crystal; space group; system; measured; functional; result
TiWAl2Ru2; Imm2, No. 44; -; -; DFT-PBE; "density 9.034 g/cm³; mean distance to the nearest neighbour 2.620 Å; lattice constant a 5.047 Å; lattice constant b 5.133 Å; lattice constant c 6.921 Å; mean distance from the Ru site to its 12 nearest neighbours 2.728 Å"
Ga2AlP3; P-3m1, No. 164; -; -; DFT-PBE; "density 4.239 g/cm³; mean distance to the nearest neighbour 2.554 Å; lattice constant a 3.638 Å; lattice constant c 8.864 Å; mean distance from the Ga site to its 6 nearest neighbours 2.583 Å"
HfZr3C4; Pm-3m, No. 221; -1.2% isotropic strain within the (110) plane; -; DFT-PBEsol; "density 8.389 g/cm³; mean distance to the nearest neighbour 2.299 Å; shortest distance from C to its first shell of neighbours 2.299 Å; longest distance from C to its first shell of neighbours 2.321 Å; strain normal to the (110) plane 0.656 %"
MgZnTe2; Cm, No. 8; Cm-type order, 54% pairs of dissimilar atoms; -; DFT-PBE; "density 4.500 g/cm³; mean distance to the nearest neighbour 2.711 Å; lattice constant a 15.52 Å; lattice constant b 8.964 Å; lattice constant c 7.757 Å; β of the conventional cell 109.3 °"
Mg4SnSiO8; F-43m, No. 216; -1.6% isotropic strain within the (001) plane; -; DFT-PBEsol; "density 4.307 g/cm³; mean distance to the nearest neighbour 1.864 Å; shortest distance from Si to its first shell of neighbours 1.693 Å; longest distance from Si to its first shell of neighbours 1.693 Å; strain normal to the (001) plane 1.581 %"
wurtzite InP; P63mc; -; "InP (P63mc): a = 4.142, c = 6.801 Å (nanostructure, X-ray diffraction); InP (cubic -43m, F-43m): density 4787 kg/m³"; DFT-PBE; "density 4.596 g/cm³; mean distance to the nearest neighbour 2.575 Å; lattice constant a 4.201 Å; lattice constant c 6.892 Å; mean distance from the P site to its 4 nearest neighbours 2.577 Å"
Ca3O2Se; P-3m1; -; -; DFT (r2SCAN); "density 3.666 g/cm³; mean distance to the nearest neighbour 2.547 Å; lattice constant a 3.647 Å; lattice constant c 9.091 Å; mean distance from the Ca site to its 6 nearest neighbours 2.602 Å"
A15 Nb3Ga; Pm-3n; -3% uniaxial strain along [001]; -; DFT-PBE; "density 8.441 g/cm³; mean distance to the nearest neighbour 2.613 Å; shortest distance from Ga to its first shell of neighbours 2.845 Å; longest distance from Ga to its first shell of neighbours 2.907 Å; mean transverse strain 0.957 %"
SrH2; Fm-3m; -; SrH2 (distorted PbCl2 type, Pnma): density 3.27 g/cm³; DFT-PBEsol; "density 3.054 g/cm³; mean distance to the nearest neighbour 2.511 Å; lattice constant a 5.799 Å; mean distance from the Sr site to its 8 nearest neighbours 2.511 Å"
Pb3Si3WO12; R3, No. 146; -; -; DFT-PBEsol; "density 5.767 g/cm³; mean distance to the nearest neighbour 1.782 Å; lattice constant a 11.32 Å; lattice constant c 8.425 Å; mean distance from the Si site to its 4 nearest neighbours 1.644 Å"
In3NAsSb; P3m1, No. 156; -; -; DFT-PBEsol; "density 6.053 g/cm³; mean distance to the nearest neighbour 2.446 Å; lattice constant a 4.106 Å; lattice constant c 20.87 Å"
AgF2; P42/mnm; -; AgF2 (Pbca): density 5.942 g/cm³ (293 K); PBE+D3(BJ); "density 5.388 g/cm³; mean distance to the nearest neighbour 2.071 Å; lattice constant a 5.025 Å; lattice constant c 3.561 Å; shortest distance from Ag to another atom 2.071 Å"
ReBC; P63mc, No. 186; -; -; DFT-PBE; "density 13.27 g/cm³; mean distance to the nearest neighbour 1.880 Å; lattice constant a 2.816 Å; lattice constant c 7.619 Å; mean distance from the Re site to its 14 nearest neighbours 2.502 Å"
PtCo2NiSi4; Pm, No. 6; -; -; DFT-PBEsol; "density 8.112 g/cm³; mean distance to the nearest neighbour 2.284 Å; lattice constant a 5.190 Å; lattice constant b 3.290 Å; lattice constant c 5.802 Å; β of the conventional cell 90.27 °"
L10 ZnPt; -; -; a = 2.864, c = 3.51 Å (diffraction); DFT-PBE; "density 14.79 g/cm³; mean distance to the nearest neighbour 2.695 Å; lattice constant a 2.876 Å; lattice constant c 3.537 Å; mean distance from the Zn site to its 12 nearest neighbours 2.755 Å"
Cd2HgTe3; I-4m2, No. 119; -; -; DFT-PBEsol; "density 6.512 g/cm³; mean distance to the nearest neighbour 2.813 Å; lattice constant a 4.604 Å; lattice constant c 19.45 Å; mean distance from the Te site to its 4 nearest neighbours 2.815 Å"
GeBi2In2Te7; P-3m1, No. 164; -; -; rVV10; "density 6.692 g/cm³; mean distance to the nearest neighbour 3.056 Å; lattice constant a 4.407 Å; lattice constant c 23.80 Å; mean distance from the In site to its 6 nearest neighbours 3.101 Å"
hexagonal close-packed Ir; -; -; Ir (fcc, Fm-3m): density 22420 kg/m³ (290 K); DFT-PBEsol; "density 22.56 g/cm³; mean distance to the nearest neighbour 2.708 Å; lattice constant a 2.721 Å; lattice constant c 4.411 Å; mean distance from the Ir site to its 12 nearest neighbours 2.715 Å"
TiSiC2; P63mc, No. 186; -; -; DFT-PBE; "density 3.500 g/cm³; mean distance to the nearest neighbour 1.928 Å; lattice constant a 3.242 Å; lattice constant c 10.42 Å; mean distance from the Ti site to its 4 nearest neighbours 2.020 Å"
Zn2Si2S3Te3; C2/m, No. 12; -; -; rev-vdW-DF2; "density 5.045 g/cm³; mean distance to the nearest neighbour 2.446 Å; lattice constant a 18.80 Å; lattice constant b 3.720 Å; lattice constant c 6.635 Å; β of the conventional cell 109.2 °"
CdS; P63mc, No. 186; -; CdS (wurtzite, zincblende): density 4.82 g/cm³ (300 K); DFT-PBEsol; "density 4.874 g/cm³; mean distance to the nearest neighbour 2.519 Å; lattice constant a 4.115 Å; lattice constant c 26.85 Å; mean distance from the Cd site to its 4 nearest neighbours 2.519 Å"
Nb3Ga2; P4/mbm, No. 127; -; a = 6.922, c = 3.5 Å (diffraction); DFT-PBEsol; "density 8.445 g/cm³; mean distance to the nearest neighbour 2.566 Å; lattice constant a 6.876 Å; lattice constant c 3.478 Å; mean distance from the Nb site to its first shell of neighbours 2.819 Å"
Y2Sc3InN6; C2/m; -; -; DFT-PBE; "density 5.510 g/cm³; mean distance to the nearest neighbour 2.279 Å; lattice constant a 5.772 Å; lattice constant b 9.923 Å; lattice constant c 5.720 Å; β of the conventional cell 109.8 °"
ErHf2Zr; Pmm2, No. 25; -; -; DFT-PBEsol; "density 11.10 g/cm³; mean distance to the nearest neighbour 3.132 Å; lattice constant a 3.211 Å; lattice constant b 5.109 Å; lattice constant c 5.614 Å; mean distance from the Er site to its 12 nearest neighbours 3.207 Å"